Q: What does PBE0 give for cubic perovskite lead metastannate [Pm-3m, cubic]?
A: The theoretical band-gap energy is 3.49 eV.
Experiment gives PbSnO3 (Fd-3m) a band gap of 2.8 eV (powder, UV-vis diffuse reflectance).

Task: estimate the PBEsol result for GeSi5N8 [I-4] (+1.5% biaxial strain in the (100) plane) (remark: doubtful: the k-points may have missed a band edge, or a crossing of bands).
Answer: theoretical band-gap energy 3.33 eV

Q: What does PBEsol0 give for strontium cerate (SrCeO3) [P3m1, trigonal] (-3% biaxial strain in the (0001) plane)?
A: The theoretical band-gap energy is 4.38 eV.

Q: What does SCAN give for In4Al2P5Sb [Pm, monoclinic]?
A: The theoretical band-gap energy is 0.60 eV.